Computed values

With DFT-PBEsol, we obtain for wurtsalt ZrZnN2 in P3m1, No. 156 (remark: without LO-TO splitting) a highest Γ-point phonon frequency of 680 cm⁻¹.
As measured, unstrained GaN (P63mc) has a highest zone-centre phonon of 692 cm⁻¹ (300 K, inelastic x-ray scattering). Calculations on GaN (sheared by +2.25% between the [1-100] and [11-20] axes) with Stillinger-Weber (force field) (remark: without LO-TO splitting) yield a highest Γ-point phonon frequency of 867 cm⁻¹.
Calculations on orthorhombic CdPb3STe3 in Amm2, No. 38 with PET-OMAD-S (machine-learned potential) (remark: without LO-TO splitting) yield a highest Γ-point phonon frequency of 198 cm⁻¹.
Calculations on hexagonal SnNiO2 in P63/mmc, No. 194 with DFT-HSE06 (remark: not the ground state; without LO-TO splitting) yield a highest Γ-point phonon frequency of 687 cm⁻¹.
With DFT-PBEsol, we obtain for hexagonal MoV3N4 in P-6m2, No. 187 (remark: without LO-TO splitting) a highest Γ-point phonon frequency of 686 cm⁻¹.
Calculations on tetragonal LiBSnO4 in I-4, No. 82 with optPBE-vdW (remark: without LO-TO splitting) yield a highest Γ-point phonon frequency of 873 cm⁻¹.
Calculations on orthorhombic Hg2Li2RbCsSe4 in Cmm2, No. 35 with DFT-r2SCAN (remark: without LO-TO splitting) yield a highest Γ-point phonon frequency of 349 cm⁻¹.
Calculations on HfTiSnO6 in P312 (at 1.5 GPa) with DFT-PBEsol (remark: without LO-TO splitting) yield a highest Γ-point phonon frequency of 717 cm⁻¹.
Calculations on PtNi5 in P-6m2 (on the lattice of CoNi5) with PET-OMat-S (machine-learned potential) (remark: without LO-TO splitting) yield a highest Γ-point phonon frequency of 336 cm⁻¹.
With DFT-PBEsol, we obtain for rhombohedral ReCsCl6 in R-3, No. 148 (remark: without LO-TO splitting) a highest Γ-point phonon frequency of 373 cm⁻¹.
With DFT-PBEsol, we obtain for CsRb2MgCl5 in Immm (on the lattice of CsRb2MgBr5) (remark: without LO-TO splitting) a highest Γ-point phonon frequency of 241 cm⁻¹.
With PET-OMAD-S (machine-learned potential), we obtain for tetragonal AlCu3 in I4/mmm, No. 139 (remark: without LO-TO splitting) a highest Γ-point phonon frequency of 280 cm⁻¹.